{"compound": "L10 CoPt", "system": "uniaxially strained by -2% along [001]", "method": "MEAM (force field)", "remark": "without LO-TO splitting", "maximum zone-center phonon frequency (no LO-TO splitting) [cm^-1]": 228}
{"compound": "HfW₃", "space_group": "P4/mmm", "method": "optB88-vdW", "average volume per atom [Å3/atom]": 17.1}
{"compound": "YAl₂S₃", "space_group": "P3̄m1", "method": "PET-OMat-S (machine-learned potential)", "formation energy per atom [eV per atom]": -0.92}
{"compound": "AuO₂F₆", "space_group": "P1̄", "system": "at a pressure of 3 GPa", "method": "r2SCAN+D3(BJ)", "average volume per atom [Å3/atom]": 11.7, "expt.": "AuO2F6 (P-1) at ambient pressure: volume = 13.06 Å³/atom (diffraction)"}